Calculated properties

Q: What does HSE06+D3(BJ) give for CuC2N3 (Cmcm)?
A: The calculated E_gap is 3.77 eV.

Task: estimate the AM05 result for Al4AsSb3 (Amm2).
Answer: calculated E_gap 0.48 eV

Q: What does GLLB-SC give for SrCaS2 (R-3m)?
A: The calculated E_gap is 4.82 eV.

Task: estimate the hybrid DFT (HSE06) result for pirquitasite (Ag2ZnSnS4) (I-4) (at 4 gigapascals).
Answer: calculated E_gap 1.76 eV

Q: What does HSEsol give for TaCo (Pm-3m) (remark: not the ground state)?
A: The calculated E_gap is 0.00 eV.

Task: estimate the hybrid DFT (HSE06) result for KSrRhH6 (F-43m) (+3% equibiaxial strain in (110), other strain components zero).
Answer: calculated E_gap 4.33 eV

Task: estimate the PBEsol0 result for In4AlPAs4 (R3m) ([11-20] axis strained uniaxially by -1%).
Answer: calculated E_gap 1.55 eV

Q: What does vdW-DF2 give for LuIn2Al (P4/mmm)?
A: The calculated E_gap is 0.00 eV.

Task: estimate the r2SCANh+SOC result for high-temperature hexagonal BaAl2O4.
Answer: calculated E_gap 5.35 eV
Measurements on BaAl2O4 (P63) find an optical gap of 6.5 eV (roughly, at 10 K, by ultraviolet excitation spectroscopy, on a powder).

Q: What does DFT (r2SCAN) give for HgPdAu6 (I4/mmm)?
A: The calculated E_gap is 0.00 eV.

Q: What does HSEsol give for AlB2P3 (P3m1) (uniaxial strain ∥ [0001]: +1.5%, transverse dimensions constant)?
A: The calculated E_gap is 0.62 eV.

Task: estimate the hybrid DFT (HSE06) result for Cs2LiSb (F-43m).
Answer: calculated E_gap 1.45 eV